Calculations on HgTl₂SnI₄ [C2/m, monoclinic] with MACE-MPA-0 (machine-learned potential) yield a shear modulus (VRH average) of 5.03 GPa, a Young's modulus E in the Hill approximation of 12.82 GPa, a Poisson's ratio νH in the Hill approximation of 0.274, a longitudinal wave speed cL in a polycrystal of 1.642 km/s, an isotropic aggregate VS of 0.916 km/s and an elastic-constant Debye temperature TD of 86.81 K.
Calculations on NaCl₂ [C2/m, monoclinic] with DFT-HSE06 (remark: doubtful: it relaxed to a cell whose proportions differ from the given one's by over 8%) yield an enthalpy of formation of -1.3 eV/atom.
With DFT-PBEsol, we obtain for CsLaLuF7 [Amm2] (remark: without LO-TO splitting) a highest phonon wavenumber at q = 0 (without LO–TO splitting) of 479 cm-1.
With DFT-PBEsol, we obtain for MgHf₂C [P6₃/mmc, hexagonal] an elastic constant C33 of 181.2 GPa, an elastic constant C44 of 12.59 GPa and a Poisson's ratio νH in the Hill approximation of 0.330.
Calculations on Rb₂BaThS₄ [P2/m, monoclinic] with DFT-HSE06 yield a computed lowest direct bandgap of 3.218 eV.
With DFT-PBEsol, we obtain for CdGaBiTe [R3m, rhombohedral] a computed E_gap of 0.0 eV.
Calculations on ordered Sn₀.₁Si₀.₃Ge₀.₆ [Cm, monoclinic] with SevenNet-0 (machine-learned potential) yield a lowest ω_opt(Γ) (< 0 if imaginary) of 59.23 cm-1.
Calculations on L21 TiCu₂Al (under biaxial strain of +1% in the (110) plane) with HISS yield a computed E_gap of 0.0 eV.
Calculations on ordered Ge₀.₂₅Sn₀.₇₅O₂ [Pmmm, orthorhombic] (at the lattice parameters of HfSn₃O₈) with r2SCANh yield a computed E_gap of 1.7 eV.
Calculations on CdCN₂ [R-3m, rhombohedral] (strained +3% in shear between [0001] and [11-20]) with PET-OMat-S (machine-learned potential) yield a lowest ω_opt(Γ) (< 0 if imaginary) of 169.8 cm-1.
With MS1, we obtain for Heusler TiCo₂Si a net magnetic moment μ of 0.5 μB/atom. Measurements on it find a saturation moment per atom of 0.4725 μB (polycrystal, 2 K, SQUID-VSM saturation magnetization).
With PET-OMAD-S (machine-learned potential), we obtain for NaYRuH₆ [F-43m, cubic] (under biaxial strain of -2.4% in the (111) plane) an E_strain of 4.782 meV/atom and a mean in-plane normal stress in the tension-positive convention of -3.557 GPa.
Calculations on ordered GaTe₀.₅Se₀.₅ [P-6m2, hexagonal] (-1.2% [11-20] uniaxial strain) with r2SCAN+D3(BJ) yield a lowest ω_opt(Γ) (< 0 if imaginary) of 17.87 cm-1.
Calculations on YFe₂Si₂ [I4/mmm, tetragonal] with SevenNet-l3i5 (machine-learned potential) (remark: without LO-TO splitting) yield a highest phonon wavenumber at q = 0 (without LO–TO splitting) of 402 cm-1.
With PET-OMAD-S (machine-learned potential), we obtain for InBNP [R3m, rhombohedral] (under 10 GPa pressure) a lowest ω_opt(Γ) (< 0 if imaginary) of 131.8 cm-1, an average κL at 300 K of 87.91 W/(m·K), a phonon thermal conductivity perpendicular to the c-axis at 300 K of 99.87 W/(m·K), a lattice thermal conductivity κL along c at 300 K of 63.99 W/(m·K) and a Tr(κL)/3 at 300 K with zero isotopic mass variance of 89.75 W/(m·K).
With DFT-HSE06, we obtain for MgCuIn [F-43m] a density of states N(E) averaged over approximately EF ± 0.2 eV of 0.324 states/eV per atom and an average electron speed at the Fermi level of 13.41 10⁵ m/s.
Calculations on In₂CH₂ [P-3m1, trigonal] with PET-MAD-S 1.6 (machine-learned potential) yield a lowest ω_opt(Γ) (< 0 if imaginary) of 108.8 cm-1.
With DFT-r2SCAN, we obtain for GaSc₃InN₅ [Imm2, orthorhombic] an enthalpy of formation of -1.3 eV/atom.
Calculations on Ga5Al2P4As3 [R3m] with DFT-r2SCAN yield a volume per atom of 21 A^3/atom.
Calculations on K2SnHfTe4 [P2/m] with DFT-HSE06 yield a computed E_gap of 0.5 eV.
Calculations on TiMn7Ge4 [C2/m] with PET-OMat-S (machine-learned potential) yield a volume per atom of 14 A^3/atom.
With DFT-HSE06, we obtain for Ba₂Mg₂P₂O [I4/mmm, tetragonal] a bulk modulus of 45 GPa.
Calculations on La₂PtMgN [P4/mmm, tetragonal] with DFT-PBEsol yield a bulk modulus of 92 GPa.
Calculations on TiSi3C4 [P3m1] (+1.6% uniaxial strain along [0001]) with GFN1-xTB (tight binding) yield a volume per atom of 11 A^3/atom.
With DFT-r2SCAN, we obtain for Cu8Co [I4/mmm] (on the lattice of Cu8Al) a net magnetic moment μ of 0.2 μB/atom.
With DFT-HSE06, we obtain for PbHfSe₃ [P-1, triclinic] (remark: doubtful: two programs disagree under PBEsol) an average distance from the Pb site to its 9 nearest neighbors of 3.478 Å.
With DFT-r2SCAN, we obtain for CaHfNb₂B₈ [Immm, orthorhombic] a density of states N(E) averaged over approximately EF ± 0.4 eV of 0.151 states/eV per atom.
Calculations on VPd₂Cu [P4/mmm, tetragonal] with DFT-HSE06 yield a density of states N(E) averaged over approximately EF ± 0.2 eV of 0.521 states/eV per atom and an average electron speed at the Fermi level of 6.320 10⁵ m/s.
Calculations on TiZn₂Si [P4/mmm, tetragonal] with MACE-MPA-0 (machine-learned potential) (remark: without LO-TO splitting) yield a highest phonon wavenumber at q = 0 (without LO–TO splitting) of 300 cm-1.
With DFT (LDA), we obtain for antifluorite K₂Te (+4.5% [001] uniaxial strain, lateral dimensions fixed) a computed lowest direct bandgap of 2.133 eV.
Calculations on 1T-VSe₂ (+1.6% biaxial strain in (0001), no Poisson relaxation) with MN15-L yield a net magnetic moment μ of 0.3 μB/atom.
With rSCAN, we obtain for Cr3Si-type Nb₃Sb a density of states N(E) averaged over approximately EF ± 0.2 eV of 0.488 states/eV per atom.